With r2SCAN+SOC, we obtain for orthorhombic Ti3Pb (Cmcm, #63) a calculated band gap Eg of 0.00 eV. Calculations on A15 triniobium germanide (under uniaxial strain of +0.75% in the [110] direction) with HSE06 yield a calculated band gap Eg of 0.00 eV. In the lab, unstrained Nb3Ge (Pm-3n) shows a band gap of 0 eV (a metal, no gap). With HSE06, we obtain for tetragonal Y2Ga (I4/mcm, #140) a calculated band gap Eg of 0.00 eV. Calculations on orthorhombic ordered Si0.5Ge0.5 (Amm2, #38) (constrained to the SiSn lattice) with r²SCAN yield a calculated band gap Eg of 0.00 eV. In experiments on Si0.5Ge0.5 (alloy, amorphous), the optical gap is 1.43 eV (film, hydrogenated a-Si,Ge:H, about 50 at.% Ge, magnetron sputtered, Tauc plot).